Mg4PdPtCu6 in R-3m, #166 by PBEsol -> atomic volume 14.5 Å^3/atom
Sc6ZnBi2 in P-62m by r2SCAN -> atomic volume 23.5 Å^3/atom
ordered K0.25Li1.75O in P-43m, #215 by HSE06 -> atomic volume 9.9 Å^3/atom
Ba2Pd6CuP in R-3m, #166 by PBEsol -> atomic volume 20.0 Å^3/atom
In2Ir2O7 in Fd-3m, #227 by HSE06 -> atomic volume 11.3 Å^3/atom
NiSeS in R-3m, #166 by r2SCAN+D3(BJ) -> atomic volume 17.0 Å^3/atom
HgMg2Te2Se in P3m1, #156 by PBEsol -> atomic volume 31.6 Å^3/atom
Cu3ZnAl2 in Imma by r2SCAN -> atomic volume 12.7 Å^3/atom
ordered BaLaZr1.5Ti0.5N5 in I4mm, #107 by PBEsol -> atomic volume 15.4 Å^3/atom
Mg4Pt4ZnIn3 in P-43m, #215 by HISS -> atomic volume 20.5 Å^3/atom
K2SrZn2Se4 in C2/m by SevenNet-0+D3(BJ) (machine-learned potential) -> atomic volume 27.4 Å^3/atom
Sc2PBi in R3m, #160 by PBEsol -> atomic volume 21.7 Å^3/atom
Pd6Ga6AlCd2 in R-3 by MACE-MPA-0 (machine-learned potential) -> atomic volume 17.7 Å^3/atom
BaIrSbF in P4/nmm, #129 by PET-MAD-S 1.6 (machine-learned potential) -> atomic volume 22.7 Å^3/atom
Ta3Nb3Pt2 in R32 by r2SCAN -> atomic volume 17.3 Å^3/atom
ordered WS1.4Se0.6 in Cm, #8 by rVV10 -> atomic volume 19.5 Å^3/atom
Sr2Sc4SO7 in C2/m, #12 by PBEsol -> atomic volume 13.4 Å^3/atom
ScZrTe in P4/nmm, #129 by r2SCAN -> atomic volume 22.8 Å^3/atom
Li3Al2GaO6 in Cm, #8 by MS-PBEl -> atomic volume 10.5 Å^3/atom
Li3AsSSe3 in Cm, #8 by r2SCAN (remark: doubtful: the cell isn't fully relaxed) -> atomic volume 22.9 Å^3/atom
TaW5Au2 in P-4m2 by EAM (force field) -> atomic volume 17.3 Å^3/atom
AgNO3 in P21212 by PBEsol -> atomic volume 12.9 Å^3/atom; vs measured: AgNO3 (Pbca): volume 12.97 Å³/atom (diffraction)
Co2B in I4/mmm, #139 by r2SCAN+rVV10 -> atomic volume 9.3 Å^3/atom; vs measured: Co2B (I4/mcm): volume 8.85 Å³/atom (diffraction)
MgPb2Sn2Te5 in Cm, #8 by PET-OMAD-S (machine-learned potential) -> atomic volume 30.9 Å^3/atom